{"formula": "γ-AlLiO2", "xc": "PET-OMAD-S (machine-learned potential)", "volume [Å³ per atom]": 10.5, "expt.": "volume = 10.52 Å³/atom (diffraction)"}
{"formula": "CCoMnTe", "sg": "Pmn2_1", "xc": "SevenNet-l3i5 (machine-learned potential)", "volume [Å³ per atom]": 14.7}
{"formula": "AlN", "sg": "F-43m", "xc": "PBEsol+D3", "volume [Å³ per atom]": 10.4, "expt.": "AlN (P63mc): volume = 10.43 Å³/atom (diffraction)"}
{"formula": "Br3CsI3KS", "sg": "R3m", "xc": "DFT (LDA)", "volume [Å³ per atom]": 33.4}
{"formula": "InNa5S2Se2", "sg": "P2_1", "xc": "vdW-DF-cx", "volume [Å³ per atom]": 25.2}
{"formula": "Na3As-type Na3Sb", "xc": "MS2", "volume [Å³ per atom]": 28.5, "expt.": "volume = 29.48 Å³/atom (diffraction)"}
{"formula": "In2SSe", "sg": "P6_3mc", "xc": "PBE+D3(BJ)", "volume [Å³ per atom]": 27.9}
{"formula": "AlGa5PSb5", "sg": "Cm", "xc": "DFT-PBE", "volume [Å³ per atom]": 28.4}